Compound, Space group, Case, Method, Remark, Cell volume per atom [Å³ per atom], experiment
K₂BiRuO₆, Fm-3m, -, DFT (PBEsol), -, 14.6, -
Rh2O3(II)-type Fe₂O₃, -, -, r2SCAN meta-GGA, -, 10.0, Fe2O3 (R-3c): volume = 10.06 Å³/atom (diffraction)
MgSn2ZnTe4, P2/m, -, BEEF-vdW, -, 30.1, -
AgCuAu2Sn2, Immm, +1% uniaxial strain along [100], AM05, -, 18.9, -
YLuCu₂Te₄, P2/m, -, r2SCAN meta-GGA, -, 27.8, -
LaYbSe₂S, Cmc2₁, -, r2SCAN meta-GGA, -, 25.9, -
YScTe₄, C2, -, PET-OMAD-S (machine-learned potential), -, 27.7, -
ScTi2VO6, R3, -, DFT (PBEsol), doubtful, 10.5, -